Zr₃Mo₃C₂N₄ [P-3m1]
functional: PBEsol
atomic volume: 11 Å³ per atom

DyNiSb [F-43m]
functional: MACE-MPA-0 (machine-learned potential)
remark: without LO-TO splitting
highest optical phonon frequency at Γ: 167 cm⁻¹

cubic HfO2 [Fm-3m]
functional: PET-OMat-S (machine-learned potential)
wavenumber of the lowest-lying optical phonon at the Brillouin zone centre (negative if imaginary): 235.2 cm⁻¹

TiSi₂O₆ [C2], ε_biax = -1% in the (100) plane
functional: r²SCAN
remark: doubtful
electron effective mass m*: 7.32 m0

Rb₄Cu₃CoF₁₂ [Amm2]
functional: PBE+U
maximum site-projected spin moment: 2.760 Bohr magnetons

InSbSTe₂, nanosheet
functional: PBEsol
lattice constant a: 4.125 Å
average nearest-neighbor distance ⟨dNN⟩: 2.825 Å
z_max − z_min of the atomic positions: 6.753 Å

Ti₂InN [P6₃/mmc]
functional: PBEsol
mean density of states in a window of roughly ±0.2 eV centred on EF: 0.553 states/eV per atom

MgCd₂O₃ [P3m1]
functional: MACE-MPA-0 (machine-learned potential)
atomic volume: 15 Å³ per atom

wurtzite cadmium oxide
functional: PBE
atomic volume: 17 Å³ per atom
experiment: CdO (Fm-3m): volume = 12.95 Å³/atom (diffraction)

Cu2In2S3Se [C2]
functional: PBEsol
remark: doubtful
density: 5.114 g cm⁻³

In₄PAs₂Sb [Pm], under uniaxial strain of -2% in the [010] direction
functional: LDA
lattice constant a: 6.147 Å
b lattice parameter: 4.217 Å
lattice parameter c: 8.637 Å
density: 5.649 g cm⁻³
average nearest-neighbor distance ⟨dNN⟩: 2.593 Å
shortest In–neighbor distance in the first coordination shell: 2.546 Å

GeSiO₄ [P2₁/c], under uniaxial strain of +1.5% in the [001] direction
functional: r²SCAN
distance from Ge to its farthest first-shell neighbor: 1.893 Å
average lateral strain: -0.402 %

MnCoFe₆ [Pmm2], 4 GPa
functional: PBE
calculated band-gap energy: 0.0 eV

LuGaAl₂O₆ [R3]
functional: PBE
static dielectric constant κ: 15

Rb2KScF6 [I4/m]
functional: r²SCAN
formation enthalpy: -3.6 eV per atom

Hf2Zr2SnSe10 [R-3m]
functional: PBEsol
formation enthalpy: -0.9 eV per atom

Lu₂Bi₂AsCl [P3m1], 4 GPa
functional: r²SCAN+D3(BJ)
atomic volume: 26 Å³ per atom

NbWB₄ [P-6m2]
functional: optB86b-vdW
calculated band-gap energy: 0.0 eV

SiGe [Pmna], ε_biax = -2% in the (001) plane
functional: GFN1-xTB (tight binding)
remark: without LO-TO splitting
highest optical phonon frequency at Γ: 454 cm⁻¹
experiment: Si0.5Ge0.5 (diamond-type random alloy, Fd-3m): highest zone-centre phonon = 490 cm⁻¹ (film, 300 K, Raman scattering)

cadmium metastannate (CdSnO₃) [Pnma]
functional: SevenNet-0 (machine-learned potential)
atomic volume: 13 Å³ per atom

MgNiH₂ [P4/mmm]
functional: r²SCAN+rVV10
mean density of states in a window of roughly ±0.2 eV centred on EF: 0.167 states/eV per atom
mean Fermi velocity ⟨vF⟩: 8.107 10⁵ m/s

VMoSe₅ [Pm], 2.5 GPa
functional: PBE
calculated band-gap energy: 0.0 eV

Mg₂SeTe [R3m]
functional: MACE-MPA-0 (machine-learned potential)
G_Hill: 14.58 GPa
modulus of elasticity (Hill average): 39.30 GPa
elastic stiffness constant C11: 66.64 GPa
elastic stiffness constant C12: 31.99 GPa
elastic stiffness constant C13: 28.97 GPa
elastic stiffness constant C33: 73.35 GPa

PbFBr [P4/nmm], on the lattice of PbFCl
functional: PBE
hole eff. mass (directional harmonic avg.): 0.998 m0

LiHO [Pmc2₁]
functional: PBE
density: 1.671 g cm⁻³
average nearest-neighbor distance ⟨dNN⟩: 1.317 Å
lattice constant a: 5.146 Å
b lattice parameter: 3.050 Å
lattice parameter c: 6.064 Å
d_avg (O site to first-shell neighbours): 0.981 Å
experiment: LiHO (P4/nmm): density = 1.46 g/cm³

GeSi7 [R3m], -3% uniaxial strain along [0001]
functional: GFN1-xTB (tight binding)
remark: doubtful: the gap is so narrow that the bands may be crossed or inverted
calculated band-gap energy: 0.1 eV

MoW [Cmmm]
functional: PBEsol
wavenumber of the lowest-lying optical phonon at the Brillouin zone centre (negative if imaginary): 145.0 cm⁻¹

HfPbPBr, sheet
functional: r²SCAN
mean density of states in a window of roughly ±0.2 eV centred on EF: 0.372 states/eV per atom

RbVBr₃ [P6₃/mmc]
functional: PBE
remark: doubtful
electron effective mass m*: 1.13 m0

In₂GaTe₂Se [Immm], 3 GPa
functional: r²SCAN+D4
mean density of states in a window of roughly ±0.2 eV centred on EF: 0.327 states/eV per atom

CrWSb₂ [P-3m1]
functional: PBE
magnetization M: 0.9 μB/atom

AuNiO2 [P63/mmc], +1.5% uniaxial strain along [1-100]
functional: PBEsol
atomic volume: 11 Å³ per atom